First-principles data

Calculations on orthorhombic ordered Mg0.75Zn0.25O (No. 65) with GW (G0W0@PBE) yield a calculated minimum direct band gap of 5.693 eV.
Calculations on monoclinic silica (SiO2) (No. 9) (-2.4% axial strain in the [010] direction) with PET-OMat-S (machine-learned potential) yield a mean atomic volume of 15.3 Å3/atom. In the lab, unstrained SiO2 (Cc) shows a volume of 14.74 Å³/atom (diffraction).
Calculations on rutile tin dioxide (under biaxial strain of +1% in the (001) plane) with LDA yield a lowest Γ-point phonon frequency excluding acoustic modes (imaginary reported as negative) of 72.90 cm⁻¹.
With PET-OMAD-S (machine-learned potential), we obtain for a 2D sheet of titanium disulfide (TiS2) (remark: without LO-TO splitting) an ω_max(Γ) of 370 cm⁻¹.
Calculations on hexagonal diamond (carbon) (+2% biaxial strain parallel to (0001), zero out-of-plane strain) with GW (G0W0@PBE) yield a calculated minimum direct band gap of 6.354 eV. When unstrained C (diamond, Fd-3m) is measured, the smallest direct gap is 7.12 eV (onset of direct absorption, natural diamond, optical absorption).
Calculations on hexagonal Ba3C (No. 193) with PBE+D3(BJ) yield a density of electronic states g(E) within roughly 0.2 eV on either side of the Fermi level of 0.930 states/eV per atom.
Calculations on tetragonal GeSc2Se2Te2 (No. 119) with SCAN (remark: doubtful: it includes the strain energy of another functional's geometry) yield a formation energy of -1.08 eV/atom.
Calculations on smithsonite (zinc carbonate) (No. 167) with PW91 yield a me* of 0.72 m_0.
Calculations on orthorhombic Rb2MnTe2 (No. 72) with PBEsol yield a me* of 4.99 m_0.
Calculations on glaserite-type K3NaSe2O8 (P-3m1) (+1.5% uniaxial strain along [1-100]) with r2SCAN (remark: doubtful) yield a hole effective mass mh* harmonically averaged over directions of 4.388 m_0.
With SevenNet-0 (machine-learned potential), we obtain for rhombohedral In7PAs6 (No. 160) a lowest Γ-point phonon frequency excluding acoustic modes (imaginary reported as negative) of 21.94 cm⁻¹.
Calculations on rhombohedral ordered Ge1.5Si1.5N4 (No. 166) (+1.2% axial strain in the [0001] direction) with HSE06@PBE yield a calculated minimum direct band gap of 3.937 eV.